Computed values

1. tetragonal Tl2ZnF4 in #139, (001) plane strained biaxially by +1%: r²SCAN calculated minimum direct band gap 4.067 eV
2. α-PbO2-type GeO2, (010) biaxial strain, ε∥ = -3%, ε⊥ = 0: r²SCANh calculated minimum direct band gap 4.719 eV; vs expt.: unstrained GeO2 (rutile, P42/mnm): band gap = 4.68 eV (10 K, optical absorption)
3. rhombohedral MgBe3SeTe3 in #160: GW (G0W0 from r²SCAN) calculated minimum direct band gap 4.124 eV
4. MgSiO3 post-perovskite in #63: WC calculated minimum direct band gap 5.126 eV; vs expt.: MgSiO3 (enstatite, Pbca): band gap = 8.8 eV (300 K, normal-incidence specular reflectance)
5. C6N6O3 in P21, +2.25% biaxial strain in the (001) plane: rVV10 (remark: doubtful: the cell isn't fully relaxed) calculated minimum direct band gap 2.715 eV
6. Pb4H6Cl10Si4 in P-1, -2.4% uniaxial strain along [100]: B3PW91 calculated minimum direct band gap 3.378 eV
7. Ba2CdSe2F2 in P-4m2, +2.4% shear strain between [100] and [001]: HSE06 calculated minimum direct band gap 2.893 eV, median of the optical transition energies 6.701 eV, strain energy Es 1.318 meV atom⁻¹, shear stress component 0.703 GPa
8. K6Fe2O5 in Cm, +1.6% uniaxial strain along [001]: mTASK calculated minimum direct band gap 3.645 eV
9. monoclinic Ba2PbO2S2 in #11, fixed Ba2GeO2S2 cell: evGW0@r²SCAN calculated minimum direct band gap 2.351 eV
10. rhombohedral CO2 in #167: rVV10 calculated minimum direct band gap 6.388 eV
11. zincblende MgS: evGW@r²SCAN calculated minimum direct band gap 6.058 eV
12. LaScAl2O6 in P-3m1, +1.5% uniaxial strain along [11-20]: HSE06 calculated minimum direct band gap 5.309 eV, median of the optical transition energies 10.88 eV